Computed values

Crystal & Space group & Case & Functional & Calculated band gap [eV] & expt. \\
\hline
LiCaAlH6 & P312 & - & r2SCAN meta-GGA & 3.25 & - \\
Cs4Cu2PdS6 & C2/m & - & HSE06 hybrid DFT & 1.50 & - \\
aluminate sodalite Al₆Cd₄O₁₂Te & - & - & r2SCAN meta-GGA & 3.13 & - \\
monoclinic AsP & C2/m & - & HSE06 hybrid DFT & 0.43 & P0.5As0.5 (alloy, Cmce): band gap = 0.26 eV (absorption edge from polarised infrared reflection) \\
YbPd3S4 & Pm-3n & - & HSE06 hybrid DFT & 0.00 & - \\
tetragonal ZrCs₂S₂Cl₂ & I4/mmm & - & r2SCAN meta-GGA & 0.61 & - \\
Y2W3O12 & C2/c & - & HSE06 hybrid DFT & 5.25 & - \\
rhombohedral Rb₆Te₂O₃F₂ & R3m & - & HSE06 hybrid DFT & 3.13 & - \\
trigonal yttrium copper selenide (YCuSe₂) & P3m1 & - & HSE06 hybrid DFT & 1.96 & - \\
rhombohedral cesium tin chloride (CsSnCl₃) & R3m & - & DD-r2SCANH with spin-orbit coupling & 2.02 & CsSnCl3 (Pm-3m): optical gap = 2.83 eV (at room temperature, by diffuse reflectance, on a powder) \\
tetragonal yttrium palladium hydride (Y₂PdH₂) & I4/mmm & - & r2SCAN meta-GGA & 0.00 & - \\
orthorhombic BiSF & Pnma & - & HSE06 hybrid DFT & 1.98 & - \\
tetragonal lead zirconium sulfide (Pb₂ZrS₄) & I4/mmm & - & r2SCAN+rVV10 & 0.65 & - \\
Ir2TaGa & I4/mmm & - & GGA-PBEsol & 0.00 & - \\
tetragonal ZnK₂GeO₄ & I4̄ & - & HSE06 hybrid DFT & 4.71 & - \\
monoclinic Si₂OCl₂ & C2/m & start: r²SCAN & GW (G0W0 from r2SCAN) & 2.77 & - \\